First-principles data

cubic SnBaO3 by PBE0@PBE -> calculated VBM–CBM gap 3.29 eV; vs observed: band gap 2.99 eV (cubic perovskite, single crystal, 298 K, indirect, melt-grown, undoped, optical absorption)
zinc-blende BP (F-43m), (110) surface, 11.2 Å film by r2SCAN -> calculated min. direct gap 1.394 eV; vs observed: BP (F-43m): smallest direct gap 4.25 eV (film, photo- and electroreflectance)
MnFe2Co (P4mm), (110) surface, 6.0 Å film by PBE -> mean NN distance 2.415 Å, slab thickness between the outermost nuclei 4.238 Å, smallest interatomic separation 2.373 Å
VWSe2Te2 (P-6m2), Se-site S (S_Se), substitution level 1/8 by SevenNet-0 (machine-learned potential) (remark: doubtful: it includes the strain energy of another functional's geometry) -> substitution energy -0.29 eV
Al3GaInP2As3 (Cm) by PBE -> heat of formation -0.44 eV/atom
WCa2SeO8 (I-4) by PBE -> heat of formation -2.15 eV/atom
Hf3As2S3 (P-62m), (10-10) surface, 12.3 Å film by PBE (remark: doubtful) -> density of states within about 0.2 eV of the Fermi energy 0.126 states/eV per atom
cubic K2SiF6 (Fm-3m), (110) surface, 11.4 Å film by LDA (remark: doubtful: it includes the strain energy of another functional's geometry) -> surface formation energy 0.44 J/m^2
SnSeS (Imma), (110) surface, 10.8 Å film by PBE -> calculated VBM–CBM gap 0.56 eV; vs observed: SnSeS (alloy, P-3m1): band gap 1.59 eV (nanostructure, diffuse reflectance)
WO3 (Cmcm), neutral H interstitial defect (H_i), 32-atom cell, μi = μi(pure element) by r2SCAN -> formation enthalpy 2.35 eV
ZnCd3SSe3 (Cm), (010) surface, 6.2 Å thick layer by PET-OMat-S (machine-learned potential) -> surface formation energy 0.24 J/m^2
ZnCdTe2 (Cm) by SevenNet-0+D3(BJ) (machine-learned potential) -> heat of formation -0.38 eV/atom
MgCdCl4 (C2/m), two-dimensional structure, 3 monolayers by PBE+D3(BJ) -> energy of cleavage 0.20 J/m^2
BaS, (110) thin film, thickness of about 11 Å, with substitution of the outermost Ba by Sr by PBEsol -> mean NN distance 3.004 Å, vertical distance between the top and bottom atoms 8.661 Å, distance from a substituted site to the nearest host atom in the film 2.899 Å
MgPb2SeTe2 (I4mm), (110) surface, 9.4 Å thick layer by PBE -> electron affinity (EA) 3.77 eV
AgAu2 (Immm) by PBEsol -> a-axis length 2.872 Å, unit-cell edge length b 4.088 Å, c-axis lattice parameter 8.606 Å
antifluorite K2O (Fm-3m), neutral Cu interstitial defect (Cu_i), 48-atom supercell, K-rich conditions by PBEsol -> formation enthalpy 2.88 eV
bcc In by PBE -> average volume per atom 27.8 Å³ per atom; vs observed: In (I4/mmm): volume 26.02 Å³/atom (diffraction)
SiGe (R-3m), (11-20) surface, slab thickness 7.9 Å, H-passivated by PBE -> ionization energy 4.56 eV
α-Ge, (001) surface, slab thickness 9.9 Å, H-passivated by PET-OMat-S (machine-learned potential) -> E_surf with the bulk solid and H2 molecules as reference states 0.473 J/m^2
H2NiO2 (P-3m1), sheet, 2 layers by HSE06 -> largest atomic spin magnetic moment 1.728 μB
alpha-SnO (P4/nmm) by LDA -> average volume per atom 17.0 Å³ per atom; vs observed: volume 17.48 Å³/atom (diffraction)
B2 KCl (Pm-3m), (110) surface, 7.9 Å film by r2SCAN+D4 -> ionization energy 5.81 eV; vs observed: KCl (phase not stated): ionisation energy 8.6 eV (valence band below vacuum level, electron absorption)
ZrHfO4 (P21/m), (010) surface, 5.4 Å thick layer by PBE0@PBE -> ionization energy 7.37 eV
BiOBr (Pnma) by SevenNet-0 (machine-learned potential) -> average volume per atom 22.9 Å³ per atom; vs observed: BiOBr (P4/nmm): volume 20.64 Å³/atom (diffraction)
TiMoN2 (P-3m1), (10-10) surface, 7.4 Å film by MACE-MPA-0 (machine-learned potential) -> surface formation energy 1.51 J/m^2
VTaFe2O8 (Amm2) by PET-OMat-S (machine-learned potential) -> incompressibility 80 GPa
InAlAsSb (R3m), neutral In vacancy, 28-atom cell by HSE06 -> total spin magnetic moment of the cell 3 μB, largest atomic spin magnetic moment 0.303 μB
monoclinic In2Ge2O7, Ge-site Ga (Ga_Ge), substitution level 1/6 by PBEsol -> total spin magnetic moment of the cell 1 μB, largest atomic spin magnetic moment 0.279 μB
ZrTaC2 (R-3m), N substituting for C, 1 in 14 by PBEsol -> a-axis length 3.206 Å, c-axis lattice parameter 15.79 Å, avg. dopant–NN distance (6 neighbors) 2.288 Å, volume change per atom -0.377 %
PtSe2, two-dimensional structure by r2SCAN (remark: doubtful: the k-points may have missed a band edge, or a crossing of bands) -> electron affinity (EA) 4.38 eV
WMoGe2 (P-3m1) by PBEsol -> a-axis length 3.142 Å, c-axis lattice parameter 7.265 Å, calculated density 11.36 g/cm^3, mean NN distance 2.561 Å, smallest interatomic separation 2.556 Å